{"compound": "TiMoCo₄", "space_group": "R-3m", "method": "MACE-MPA-0 (machine-learned potential)", "volume per atom [Å³/atom]": 12}
{"compound": "Ge₂SSe", "space_group": "Amm2", "method": "r2SCAN+rVV10", "m_e* [m₀]": 0.26}
{"compound": "cadmium metastannate (CdSnO₃)", "space_group": "Pnma", "system": "+2.25% uniaxial strain along [010]", "method": "r2SCAN", "m_e* [m₀]": 0.18}
{"compound": "TiTaCN", "space_group": "R3m", "method": "r2SCAN", "volume per atom [Å³/atom]": 10}
{"compound": "In3Ga2Al3N8", "space_group": "P3m1", "system": "+2.4% uniaxial strain along [11-20]", "method": "SevenNet-0 (machine-learned potential)", "volume per atom [Å³/atom]": 13}
{"compound": "Ge₂CO₆", "space_group": "C2", "method": "PBE+rVV10L", "hole effective mass (harmonic mean over directions) [m₀]": 3.572}
{"compound": "LiFeSnO₄", "space_group": "I-4m2", "method": "PBE", "formation enthalpy [eV/atom]": -1.6}
{"compound": "NbWSi4", "space_group": "C2/m", "system": "+1.5% uniaxial strain along [010]", "method": "PET-OMAD-S (machine-learned potential)", "volume per atom [Å³/atom]": 14}
{"compound": "Pb₄SnSe₅", "space_group": "I4/mmm", "system": "+2% biaxial strain in the (001) plane", "method": "PET-OMAD-S (machine-learned potential)", "ΔE vs. the undeformed cell [meV atom⁻¹]": 8.785, "mean in-plane stress σ_∥ (positive = tensile) [GPa]": 2.377}
{"compound": "spinel sodium molybdate", "system": "+1.5% biaxial strain in the (111) plane", "method": "PET-MAD-S 1.6 (machine-learned potential)", "ΔE vs. the undeformed cell [meV atom⁻¹]": 1.742, "mean in-plane stress σ_∥ (positive = tensile) [GPa]": 1.392}
{"compound": "SnPbZrTiO₆", "space_group": "Imm2", "system": "-1.2% biaxial strain in the (001) plane", "method": "r2SCAN", "hole effective mass (harmonic mean over directions) [m₀]": 0.619, "ΔE vs. the undeformed cell [meV atom⁻¹]": 1.271, "mean in-plane stress σ_∥ (positive = tensile) [GPa]": -1.224}
{"compound": "dicobalt silicide (Co₂Si)", "space_group": "P6₃/mmc", "system": "at 16 GPa", "method": "PBEsol", "a [angstrom]": 3.779, "c [angstrom]": 4.722, "crystallographic density D_x [g cm⁻³]": 8.299, "mean NN distance [angstrom]": 2.242, "lab value": "Co2Si (Pnma) at ambient pressure: density = 7.28 g/cm³ (273 K)"}
{"compound": "Ga₂S₂Te", "space_group": "I4₁md", "system": "+2.4% biaxial strain in the (001) plane", "method": "PBEsol", "ε_zz (z normal to the (001) plane) [%]": -1.227}
{"compound": "LiAg2Sb", "space_group": "Fm-3m", "method": "MACE-MPA-0 (machine-learned potential)", "volume per atom [Å³/atom]": 19}
{"compound": "MgCoO₂", "space_group": "R-3m", "method": "rigid-ion Morse (force field)", "G_Hill [GPa]": 97.44, "Hill Young's modulus E_H [GPa]": 243.9, "C11 [GPa]": 298.5, "C12 [GPa]": 99.79, "C13 [GPa]": 93.02, "C33 [GPa]": 304.7}
{"compound": "InGaS₂", "space_group": "P6₃mc", "system": "+1.5% biaxial strain in the (0001) plane", "method": "r2SCAN+D3(BJ)", "ε_zz (z normal to the (0001) plane) [%]": -0.902}
{"compound": "Ti₄NbN₅", "space_group": "C2/m", "system": "-1% biaxial strain in the (010) plane", "method": "r2SCAN", "a [angstrom]": 9.943, "unit-cell parameter b [angstrom]": 3.040, "c [angstrom]": 7.348, "crystallographic density D_x [g cm⁻³]": 6.097, "mean NN distance [angstrom]": 2.095, "minimum first-shell coordination distance d_min of Ti [angstrom]": 2.069}
{"compound": "barium zinc oxysulfide (BaZnOS)", "space_group": "Cmcm", "system": "-3% uniaxial strain along [100]", "method": "HSE06", "theoretical E_g [eV]": 3.4, "lab value": "unstrained BaZnOS (Cmcm): band gap = 3.9 eV (powder, diffuse reflectance)"}
{"compound": "Pb2NbSnO6", "space_group": "P4/mmm", "method": "PBEsol", "N(E) within ~0.2 eV of E_F [states/eV per atom]": 0.355}
{"compound": "Ta₂Si₃C₅", "space_group": "P3m1", "method": "PBE", "crystallographic density D_x [g cm⁻³]": 6.961, "mean NN distance [angstrom]": 1.962, "a [angstrom]": 3.209, "c [angstrom]": 13.54, "mean bond length between the Ta site and its 4 nearest neighbours [angstrom]": 2.074}
{"compound": "ScGa₂B₃N₆", "space_group": "Cm", "method": "PBEsol", "volume per atom [Å³/atom]": 9}
{"compound": "Sc₂O₂Se", "space_group": "I4/mmm", "system": "at 5 GPa", "method": "PBEsol", "a [angstrom]": 3.539, "c [angstrom]": 11.01, "crystallographic density D_x [g cm⁻³]": 4.837, "mean NN distance [angstrom]": 2.242, "minimum first-shell coordination distance d_min of Sc [angstrom]": 2.041, "first-shell Sc bond distance (max.) [angstrom]": 2.041}
{"compound": "ZnS", "space_group": "P63mc", "system": "+2% biaxial strain in the (0001) plane", "method": "PBEsol", "hole effective mass (harmonic mean over directions) [m₀]": 0.369, "ΔE vs. the undeformed cell [meV atom⁻¹]": 6.803, "mean in-plane stress σ_∥ (positive = tensile) [GPa]": 2.994, "lab value": "unstrained ZnS (phase not stated): hole mass = 0.59 m_e"}
{"compound": "NbW3S5Se3", "space_group": "Pm", "system": "+1.5% biaxial strain in the (001) plane", "method": "GFN1-xTB (tight binding)", "N(E) within ~0.4 eV of E_F [states/eV per atom]": 0.365}